DFT results

According to MACE-MPA-0 (machine-learned potential), W2PtAl5 (P4/mmm, no. 123) has a VRH shear modulus G of 37.04 GPa, an E_Hill of 104.2 GPa, a c11 of 219.4 GPa, a c12 of 218.7 GPa, a c13 of 125.3 GPa and a c33 of 292.1 GPa.
According to DFT-PBEsol, zinc-blende CdSe (F-43m) has a VRH shear modulus G of 15.35 GPa, an E_Hill of 41.93 GPa, a c11 of 63.64 GPa, a c12 of 46.32 GPa and a c44 of 22.50 GPa. In experiments on CdSe (F-43m), the Young's modulus is 53 GPa (film, on GaSb (211)B substrate, nanoindentation). In experiments on CdSe (P63mc), the shear modulus is 15.3 GPa.
At the MACE-MPA-0 (machine-learned potential) level, Fe3Ge (Pm-3m) shows a VRH shear modulus G of 62.75 GPa, an E_Hill of 167.7 GPa, a c11 of 205.8 GPa, a c12 of 152.8 GPa, a c44 of 110.3 GPa and a ν (Hill average) of 0.336.
At the rigid-ion Morse (force field) level, Ba3ZrTi2O9 (P-3m1, no. 164) shows a VRH shear modulus G of 89.27 GPa, an E_Hill of 227.2 GPa, a c11 of 298.3 GPa, a c12 of 108.0 GPa, a c13 of 91.90 GPa and a c33 of 316.8 GPa.
At the MACE-MPA-0 (machine-learned potential) level, PtNi5Ge2Si4 (Pm, no. 6) shows a VRH shear modulus G of 57.77 GPa, an E_Hill of 155.1 GPa, a ν (Hill average) of 0.342, a longitudinal wave velocity of the polycrystalline aggregate of 5.425 km/s, a transverse wave speed c_T in a polycrystalline solid of 2.659 km/s and a Debye temperature Θ_D from the average sound velocity of 381.7 K.
According to SevenNet-l3i5 (machine-learned potential), Pb3ZrTi2O9 (Pm, no. 6) has a VRH shear modulus G of 26.12 GPa, an E_Hill of 67.39 GPa, a ν (Hill average) of 0.290, a longitudinal wave velocity of the polycrystalline aggregate of 3.488 km/s, a transverse wave speed c_T in a polycrystalline solid of 1.897 km/s and a Debye temperature Θ_D from the average sound velocity of 258.2 K.
At the PET-MAD-S 1.6 (machine-learned potential) level, Hg6S5Se (P3m1, no. 156) shows a VRH shear modulus G of 12.46 GPa, an E_Hill of 34.64 GPa, a c11 of 70.16 GPa, a c12 of 47.04 GPa, a c13 of 38.87 GPa and a c33 of 80.88 GPa.
According to PET-OMat-S (machine-learned potential), PbZnSSe (P4/mmm, no. 123) has a VRH shear modulus G of 27.46 GPa, an E_Hill of 70.69 GPa, a c11 of 96.96 GPa, a c12 of 50.88 GPa, a c13 of 25.50 GPa and a c33 of 101.8 GPa.
According to PET-OMat-S (machine-learned potential), TiTaNb2Rh4 (Amm2, no. 38) has a VRH shear modulus G of 69.88 GPa, an E_Hill of 188.7 GPa, a ν (Hill average) of 0.350, a longitudinal wave velocity of the polycrystalline aggregate of 5.289 km/s, a transverse wave speed c_T in a polycrystalline solid of 2.538 km/s and a Debye temperature Θ_D from the average sound velocity of 338.5 K.
According to MACE-MPA-0 (machine-learned potential), In2GaAlSe6 (R3, no. 146) has a VRH shear modulus G of 14.40 GPa, an E_Hill of 40.04 GPa, a c11 of 94.10 GPa, a c12 of 61.27 GPa, a c13 of 37.89 GPa and a c33 of 91.21 GPa.
At the DFT (LDA) level, SiGe (P3m1, no. 156) shows a VRH shear modulus G of 61.80 GPa, an E_Hill of 149.5 GPa, a c11 of 176.1 GPa, a c12 of 45.83 GPa and a c13 of 35.50 GPa.
According to MACE-MPA-0 (machine-learned potential), Ge5Si7 (Cm) has a VRH shear modulus G of 44.38 GPa, an E_Hill of 112.1 GPa, a ν (Hill average) of 0.263, an empirically predicted hardness H_V of 6.702 GPa, a longitudinal wave velocity of the polycrystalline aggregate of 6.191 km/s and a transverse wave speed c_T in a polycrystalline solid of 3.510 km/s.
At the DFT-PBEsol level, MgZnAl4O8 (F-43m, no. 216) shows a VRH shear modulus G of 100.6 GPa, an E_Hill of 257.9 GPa, a c11 of 280.3 GPa, a c12 of 155.7 GPa and a c44 of 138.7 GPa.
At the PET-OMat-S (machine-learned potential) level, TaNbN2 (P-6m2, no. 187) shows a VRH shear modulus G of 216.8 GPa, an E_Hill of 533.7 GPa, a c11 of 613.6 GPa, a c12 of 190.8 GPa, a c13 of 151.4 GPa and a c33 of 769.5 GPa.
At the DFT-PBEsol level, zinc-blende InSb (F-43m) shows a VRH shear modulus G of 20.90 GPa, an E_Hill of 54.14 GPa, a c11 of 62.58 GPa, a c12 of 34.87 GPa, a c44 of 27.53 GPa and a ν (Hill average) of 0.295. In experiments on it, the shear modulus is 24.2 GPa (zincblende, isotropic polycrystal average), the Young's modulus is 61.9 GPa (zincblende, isotropic polycrystal average), the C11 is 67.2 GPa (ZnS type, single crystal, adiabatic), the C12 is 36.5 GPa (cubic), the C44 is 30.2 GPa (cubic ZnS structure) and the Poisson's ratio is 0.298 (isotropic average of measured elastic constants).
According to DFT-PBE, SrMgO2 (Pnma, no. 62) has a VRH shear modulus G of 44.72 GPa, an E_Hill of 109.4 GPa, a maximum phonon frequency at Γ (simulation cell) of 639.4 1/cm, a ν (Hill average) of 0.223, a longitudinal wave velocity of the polycrystalline aggregate of 5.457 km/s and a transverse wave speed c_T in a polycrystalline solid of 3.257 km/s.
At the PET-OMat-S (machine-learned potential) level, Sr2HfMnO6 (I4/m) shows a VRH shear modulus G of 77.87 GPa, an E_Hill of 201.2 GPa and an E − E(P4/mmm) of -42.69 meV atom⁻¹.
At the MACE-MPA-0 (machine-learned potential) level, TaCrN2 (P3m1, no. 156) shows a VRH shear modulus G of 68.68 GPa, an E_Hill of 185.8 GPa, a c11 of 359.3 GPa, a c12 of 229.5 GPa, a c13 of 138.3 GPa and a c33 of 243.8 GPa.
At the DFT-r2SCAN level, GaAlNP (P3m1, no. 156) shows a VRH shear modulus G of 58.02 GPa, an E_Hill of 148.9 GPa, a c11 of 177.4 GPa, a c12 of 82.73 GPa, a c13 of 61.06 GPa and a c33 of 278.4 GPa.
According to MACE-MPA-0 (machine-learned potential), ScLuGa2O6 (P-3m1, no. 164) has a VRH shear modulus G of 78.77 GPa, an E_Hill of 204.3 GPa, a c11 of 253.0 GPa, a c12 of 122.6 GPa, a c13 of 129.4 GPa and a c33 of 239.5 GPa.
At the DFT-PBE level, ScLaBiAlO6 (R3) shows a VRH shear modulus G of 46.44 GPa, an E_Hill of 125.6 GPa, a c11 of 238.2 GPa, a c12 of 144.3 GPa and a c13 of 96.28 GPa.
At the MACE-MPA-0 (machine-learned potential) level, Ru3IrO8 (C2/m) shows a VRH shear modulus G of 78.33 GPa, an E_Hill of 211.9 GPa, a ν (Hill average) of 0.352, a longitudinal wave velocity of the polycrystalline aggregate of 6.619 km/s, a transverse wave speed c_T in a polycrystalline solid of 3.160 km/s and a Debye temperature Θ_D from the average sound velocity of 475.8 K.
At the PET-OMat-S (machine-learned potential) level, SrCaTe2 (P4/mmm, no. 123) shows a VRH shear modulus G of 21.57 GPa, an E_Hill of 53.87 GPa, a c11 of 62.92 GPa, a c12 of 30.33 GPa, a c13 of 13.83 GPa and a c33 of 79.74 GPa.
At the PET-OMat-S (machine-learned potential) level, NbAl12 (Im-3) shows a VRH shear modulus G of 35.79 GPa, an E_Hill of 93.44 GPa, a c11 of 131.4 GPa, a c12 of 54.33 GPa and a c44 of 34.07 GPa.